Simulation summary

Pd-Ag-Au compound Pd4AgAu2 (#5), C2 configuration | PBEsol | mean density of states in a window of roughly ±0.4 eV centred on EF: 1.061 states/eV per atom | relative energy vs. C2/c ordering: -0.823 meV/atom
scheelite-type NaO4I, +1% biaxial strain parallel to (001) | LDA | E(ε) − E(0): 0.750 meV/atom | half-trace of the in-plane stress tensor (compression negative): 0.891 GPa
SiN2 (Pa-3), +2.4% biaxial strain in the (001) plane | SCAN+rVV10 | E(ε) − E(0): 20.34 meV/atom | half-trace of the in-plane stress tensor (compression negative): 18.30 GPa
C4H3N3 (#7), uniaxial strain ε = +3% along [001] | N12 (remark: doubtful) | harmonic average of the effective mass of holes over crystal directions: 6.749 mₑ
Co2Pd2Si (Cmmm) | r²SCAN | heat of formation: -0.09 eV/atom
B5NAs2Sb2 (R3m) | LDA | mean density of states in a window of roughly ±0.2 eV centred on EF: 0.057 states/eV per atom
Cu2UP2O10 (#12), +1% biaxial strain parallel to (010) | PBEsol | total magnetic moment per atom: 0.00 μB per atom
Au-Cu compound Au3Cu2 (#166) | EAM (force field) | shear modulus (VRH average): 33.94 GPa | Young's modulus (Voigt–Reuss–Hill average): 94.72 GPa | elastic tensor component C11: 215.3 GPa | elastic tensor component C12: 132.8 GPa | elastic tensor component C13: 113.7 GPa | elastic tensor component C33: 209.5 GPa
rubidium gold thallium fluoride (Rb2AuTlF6) (#225), at the lattice parameters of Rb2AgTlF6 | r²SCAN | average distance from each atom to its closest neighbor: 2.410 angstrom
Mg6Te5Se (C2/m) | PBEsol (remark: without LO-TO splitting) | highest optical phonon frequency at Γ: 290 cm⁻¹
Ce-Sn compound CeSn (#194) | HSE06 (remark: doubtful: the cells may be in different spin or electronic states, so their differences needn't come from the stated change) | ΔE (vs. I41/amd phase): 357.0 meV/atom
AlGa4BN6 (#156) | HSE06 | computed VBM–CBM gap: 3.68 eV
Al3B2Sb3As2 (#160) | PET-MAD-S 1.6 (machine-learned potential) | lowest Γ-point phonon frequency excluding acoustic modes (imaginary reported as negative): 42.02 cm⁻¹
potassium hexafluoroplatinate(IV) (K2PtF6) (#164) | rev-vdW-DF2 | heat of formation: -2.23 eV/atom [experimental value: formation enthalpy = -2055 kJ/mol, or -2.367 eV per atom (at 298 K, by solution calorimetry)]
Ge2Sb2Se5 (#8), uniaxial [100] strain of +1.5%, laterally clamped | evGW0@r2SCAN (remark: doubtful) | computed minimum direct band gap: 0.213 eV
Na3Mn2BiO6 (C2/m), at 10 GPa | PBE0-1/3 | total magnetic moment per atom: 0.00 μB per atom
lithium magnesium bromide (Li2MgBr4) (#65), uniaxial strain ε = +1.6% along [010] | r²SCAN | computed minimum direct band gap: 5.437 eV
lanthanum silver oxide (LaAg2O4) (#88) | SevenNet-l3i5 (machine-learned potential) | volume: 14.2 Å3/atom
lanthanum nickel oxide (LaNiO2) (#123), 15 GPa | OFR2 | total magnetic moment per atom: 0.17 μB per atom
ordered Hg0.4Cd0.6Te (#160), at the lattice parameters of Hg2Zn3Te5 | WC | computed VBM–CBM gap: 0.36 eV
C32H16O6 (#14), 2 GPa | rVV10 | computed minimum direct band gap: 0.660 eV
Ni-Pt-Cu compound NiPt2Cu4 (#160) | SevenNet-0 (machine-learned potential) | elastic tensor component C44: 13.78 GPa | Poisson's ratio (Voigt–Reuss–Hill average): 0.404 | vL (polycrystal): 4.060 km/s | polycrystalline transverse sound velocity: 1.628 km/s | elastic Debye temperature θD: 233.2 K
MoSiC2 (#115), 7.5 GPa | AM05 | volume: 11.2 Å3/atom
scandium copper aluminum oxide (ScCu3AlO6) (#160) | MACE-MPA-0 (machine-learned potential) | shear modulus (VRH average): 26.65 GPa | Young's modulus (Voigt–Reuss–Hill average): 75.70 GPa | elastic tensor component C11: 200.2 GPa | elastic tensor component C12: 137.9 GPa | elastic tensor component C13: 135.1 GPa | elastic tensor component C33: 209.1 GPa